First-principles data

| Compound | Symmetry | observed | Functional | Result |
|---|---|---|---|---|
| GaGeSe | #166 | - | HSE06 | calculated band gap 1.0 eV |
| potassium ruthenium oxide (KRuO4) | #88 | volume = 17.03 Å³/atom (diffraction) | PBE | volume 18 Å3/atom |
| potassium cadmium gallium telluride (KCd2GaTe4) | #82 | - | r2SCAN | volume 38 Å3/atom |
| tantalum rhodium boride (Ta3Rh5B2) | #127 | - | PBE | magnetization M 0.0 μB per atom |
| GdBO3 | P-1 | - | r2SCAN | density 6.20 g/cc; signed distance to the hull of all other phases (positive above) 17 meV/atom; cohesive energy (E_coh) 7.04 eV per atom |
| CsPS3 | #20 | - | r2SCAN+rVV10 | density 3.03 g/cc; signed distance to the hull of all other phases (positive above) 19 meV/atom; cohesive energy (E_coh) 3.54 eV per atom |
| BaGa(BO3)F2 | #176 | - | r2SCAN+rVV10 | density 5.18 g/cc; signed distance to the hull of all other phases (positive above) -24 meV/atom; cohesive energy (E_coh) 5.84 eV per atom |
| Ta2VGeC | #63 | - | r2SCAN | volume 14 Å3/atom |
| calcium osmium germanide (CaOs2Ge2) | #139 | - | r2SCAN | volume 18 Å3/atom |
| Ca7As3 | P63mc | - | PBE | volume 30 Å3/atom |
| Ba-Mg-Ru compound Ba2Mg14Ru3 | #166 | - | r2SCAN | highest magnetic moment on any atom 0.73 μ_B; net magnetization 0.10 T; unsigned degree of spin polarisation at EF 22 %; energy change from FM to the most stable non-FM ordering 70 meV per magnetic atom |
| potassium zinc fluoride (K2ZnF4) | #121 | - | r2SCAN+U | magnetization M 0.0 μB per atom |
| LiNbO3-type FeScO3 | R3c | Néel temperature = 545 K | r2SCAN linear response, Monte Carlo | Néel point calculated by the linear-response method 632 K |
| CaZn2Al2 | I4/mmm | - | r2SCAN | E_form -0.3 eV per atom |
| Cs4Zn2TeS3 | #26 | - | HSEsol | magnetization M 0.0 μB per atom |
| LiAl(SO4)2 | Cm | - | r2SCAN | E_form -2.0 eV per atom |